DFT results

## Pd3Cu3Sn2 (Pmm2, #25)
SevenNet-l3i5 (machine-learned potential) results
bulk modulus: 126 GPa

## rock-salt InN, at the lattice parameters of ZrN
PBE results
bulk modulus: 222 GPa
experiment: unstrained InN (Fm-3m): bulk modulus 170 GPa

## In5P4As (I-4)
PBE+D3 results
bulk modulus: 61 GPa

## GeSi9 (R3m, #160)
GFN1-xTB (tight binding) results
bulk modulus: 83 GPa

## IrAgCu4 (Pm, #6)
SevenNet-l3i5 (machine-learned potential) results
bulk modulus: 160 GPa

## rutile NiF2
PBEsol results
bulk modulus: 127 GPa
experiment: bulk modulus 119 GPa

## InTe (I4/mcm, #140)
PBEsol results
bulk modulus: 26 GPa
experiment: bulk modulus 28.7 GPa (high-pressure diffraction)

## CaInAs (P3m1, #156)
SevenNet-0+D3(BJ) (machine-learned potential) results
bulk modulus: 49 GPa